First-principles data

## TaPtAl₂ in I4/mmm
PET-OMat-S (machine-learned potential) results
atomic volume: 16 Å^3/atom

## GeO₂ in C2
rigid-ion Morse (force field) results
atomic volume: 22 Å^3/atom
observed: GeO2 (P42/mnm): volume = 9.26 Å³/atom (diffraction)

## Mg4HfSiO8 in F-43m
MACE-MPA-0 (machine-learned potential) results
atomic volume: 11 Å^3/atom

## Ta2NbCo9 in P4/mmm, at 5 GPa
DFT-PBEsol results
atomic volume: 11 Å^3/atom

## TiCo₂Be in Fm3̄m
DFT (LDA) results
atomic volume: 10 Å^3/atom

## Ga₂Al₃P₂As₃ in Imm2
DFT-PBEsol results
atomic volume: 22 Å^3/atom

## ZrGa2-type TiAl₂, -1% strain applied along the [010] axis
DFT-PBE results
atomic volume: 16 Å^3/atom
observed: unstrained TiAl2 (Cmmm): volume = 16.09 Å³/atom (diffraction)

## Sc₆InN₇ in R3̄m
PET-OMat-S (machine-learned potential) results
atomic volume: 12 Å^3/atom

## ZnSnCl₆ in R3̄
MACE-MPA-0 (machine-learned potential) results
atomic volume: 25 Å^3/atom

## β-cristobalite SiO₂ in I4̄2d
DFT-PBEsol results
atomic volume: 14 Å^3/atom
observed: SiO2 (P3221): volume = 12.56 Å³/atom (diffraction)

## Na3VP2 in Ibam
DFT-PBE results
atomic volume: 22 Å^3/atom

## Mg2AuAgZn2 in P-6m2
DFT-PBE results
atomic volume: 18 Å^3/atom

## MgCoO₂ in P3m1
PET-OMat-S (machine-learned potential) results
remark: not the ground state
atomic volume: 12 Å^3/atom

## LaPd₅ in P6/mmm
DFT (LDA) results
atomic volume: 17 Å^3/atom
observed: volume = 17.97 Å³/atom (diffraction)

## NbAl in Cmmm
PET-OMAD-S (machine-learned potential) results
atomic volume: 16 Å^3/atom

## Ti₂NbVSi₈ in C222
DFT-PBEsol results
atomic volume: 14 Å^3/atom